Computed values

Compound & Symmetry & Case & Theory & G0W0-corrected r2SCAN minimum direct band gap [eV] & G₀W₀/r²SCAN gap difference E$_{g}$(direct) − E$_{g}$(fundamental) [eV] & measured \\
\hline
Al1 Cd2 K1 O4 & I$\bar{4}$2m & start: r²SCAN & G0W0 from r2SCAN & 3.57 & 0.30 & - \\
Na4 P2 Sr1 & R$\bar{3}$m & start: r²SCAN & G0W0 from r2SCAN & 1.98 & 0.02 & - \\
chalcopyrite magnesium silicon arsenide & I$\bar{4}$2d & - & G0W0 from r2SCAN & 2.09 & 0.00 & band gap 1.83 eV \\
half-Heusler LiMgP & - & start: r²SCAN & G0W0 from r2SCAN & 3.79 & 1.05 & - \\
Ba1 Ge1 Li2 Se4 & I$\bar{4}$2m & - & G0W0 from r2SCAN & 3.03 & 0.00 & band gap 2.4 eV (powder) \\
Ba1 S1 Sn1 Te1 & P4mm & start: r²SCAN & G0W0 from r2SCAN & 1.03 & 0.08 & - \\
Rb2ZrO3 & Cmcm & start: r²SCAN & G0W0 from r2SCAN & 5.85 & 0.04 & - \\
KB5C & Pm & - & G0W0 from r2SCAN & 2.30 & 0.02 & - \\
Cd1 K2 O2 & Pbcn & - & G0W0 from r2SCAN & 3.31 & 0.04 & - \\
NbNS & Pmmn & start: r²SCAN & G0W0 from r2SCAN & 1.03 & 0.00 & - \\
scandium aluminate perovskite & Pnma & - & G0W0 from r2SCAN & 7.82 & 0.15 & - \\
thortveitite-type scandium pyrogermanate & - & - & G0W0 from r2SCAN & 7.11 & 0.00 & - \\
Ba1 K1 Nb1 O4 & P4/nmm & start: r²SCAN & G0W0 from r2SCAN & 3.62 & 0.23 & - \\
Cl2 Pd2 S1 & I4$_{1}$/amd & - & G0W0 from r2SCAN & 2.31 & 0.38 & - \\
Ge1 P2 S6 Zn1 & R3 & - & G0W0 from r2SCAN & 3.38 & 0.15 & - \\
ScO(OH) & Pmn21 & - & G0W0 from r2SCAN & 7.46 & 0.17 & - \\